1. Cu2Ge2STe3 (R3m): N12 theoretical bandgap 0.00 eV
2. yttrium scandium indium nitride YSc2In2N5 (Cm, #8): HSE06 theoretical bandgap 2.31 eV
3. Ti6ZnSi (Pm-3): BEEF-vdW theoretical bandgap 0.00 eV
4. HfZrHgIn intermetallic (I4/mmm, #139), P = 15 GPa: r2SCAN theoretical bandgap 0.00 eV
5. vanadium silicide VSi2 (Cmcm, #63): HSE06 theoretical bandgap 0.00 eV; vs measured: VSi2 (P6222): band gap 0 eV (a metal, no gap)
6. Rb4SiCN4 (C2/m): HSE06 theoretical bandgap 2.25 eV
7. pyrochlore Lu2Ti2O7, P = 6 GPa: r2SCAN theoretical bandgap 3.08 eV
8. Mg2AsN3 (Cmc21): GW (G₀W₀@r²SCAN) theoretical bandgap 4.58 eV
9. Ga5AlP2As4 (R3), +2.4% uniaxial strain along [1-100]: DD-r²SCANH theoretical bandgap 1.54 eV
10. GeSi4 (I-4m2, #119), P = 0.5 GPa: DD-PBE0 theoretical bandgap 0.90 eV; vs measured: Si0.8Ge0.2 (alloy, amorphous): optical gap 1.62 eV (film, hydrogenated (a-Si1-xGex:H), glow discharge)
11. potassium lithium platinum fluoride KLiPtF6 (P312, #149): r²SCAN+SOC theoretical bandgap 3.06 eV
12. chalcopyrite MgSiAs2: GLLB-SC theoretical bandgap 2.23 eV; vs measured: optical gap 1.83 eV (at an unstated temperature)
13. Na2TlPS4 (I-42m): HSE06 theoretical bandgap 3.70 eV
14. hafnium tantalum silicide HfTaSi2 (P4/mmm, #123), same cell size and shape as HfTaAl2: HSE06 theoretical bandgap 0.00 eV
15. scandium indium yttrium nitride Sc2InYN4 (Cmmm, #65): PBEsol theoretical bandgap 0.69 eV
16. Au3Zn2 (Immm): LDA (VWN) theoretical bandgap 0.00 eV
17. Ni6In2C (Fm-3m): HSE06 theoretical bandgap 0.00 eV
18. K3RbGe2As4 (Cm, #8): HSE06 theoretical bandgap 1.59 eV
19. Ti3Nb3Al2C4 (P-3m1): r²SCAN+SOC theoretical bandgap 0.00 eV
20. AlGa3Se6 (P1), on the lattice of AlGa3S6: HSE06 theoretical bandgap 2.10 eV
21. ScTeSe (P1, #1): HSE06 theoretical bandgap 0.00 eV
22. CaV2O6 (C2/m), -4.5% biaxial strain in the (001) plane, other dimensions held: HSE06 theoretical bandgap 4.60 eV
23. indium gallium sulfide In5GaS8 (I-4, #82), P = 6 GPa: HSE06 theoretical bandgap 0.00 eV
24. Ga2Se3 (Cm): PBEsol theoretical bandgap 0.67 eV; vs measured: Ga2Se3 (β, Cc): band gap 2.04 eV (77 K, indirect, electroabsorption)